Calculated properties

Within PET-MAD-S 1.6 (machine-learned potential), InGaN2 (space group R3m) (-1.2% biaxial strain in the (0001) plane) is found to have a volume of 13.2 Å³ per atom.
Measurements on YPO4 (I41/amd) find a volume of 11.87 Å³/atom (diffraction). Within PBEsol, zircon-type YPO4 is found to have a volume of 11.9 Å³ per atom.
Ti2Ru3RhAl2 (space group P4/mmm, no. 123) was studied in PBEsol, where its volume equals 13.8 Å³ per atom.
NbMo3N4 (space group C2/m, no. 12) was studied in r2SCAN, where its volume equals 10.2 Å³ per atom.
Experiment gives unstrained Li2SrSnS4 (I-42m) a volume of 21.94 Å³/atom (296 K, diffraction). Within PBE+D3(BJ), Li2SrSnS4 (space group I-42m, no. 121) (+2.4% uniaxial strain along [100]) is found to have a volume of 22.1 Å³ per atom.
MgZnSi2O6 (space group R3, no. 146) was studied in PET-OMAD-S (machine-learned potential), where its volume equals 8.9 Å³ per atom.
Mg4SnSe4Te (space group R3m, no. 160) was studied in rev-vdW-DF2, where its volume equals 23.0 Å³ per atom.
AuCo4GaS8 (space group F-43m, no. 216) (at 2 GPa) was studied in PBE, where its volume equals 16.0 Å³ per atom.
Experiment gives unstrained CsPbF3 (Pm-3m) a volume of 22.12 Å³/atom (diffraction). Within CHGNet 0.3.0+D3(BJ) (machine-learned potential), cubic perovskite CsPbF3 (-1% uniaxial strain along [001]) is found to have a volume of 22.8 Å³ per atom.
PtMoSe3Te (space group P3m1) was studied in PBE+D3(BJ), where its volume equals 21.0 Å³ per atom.
Within SevenNet-0 (machine-learned potential), In3GaN4 (space group P1) (Cm order with 42% unlike pairs) is found to have a volume of 15.0 Å³ per atom.
SrBiCuO3 (space group Cmcm, no. 63) was studied in PBE, where its volume equals 15.5 Å³ per atom.